Calculated properties

Crystal; Space group; lab value; Theory; Result
rock salt EuO; -; a = 5.14 Å (fcc); revPBE+D3; lattice parameter a 5.021 Å
NaV2O5; Pmmn; a = 3.611 Å (X-ray diffraction, on the paper's own axes); LDA; "lattice parameter a 3.557 Å; unit cell dimension b 11.120 Å; length of lattice vector c 4.522 Å"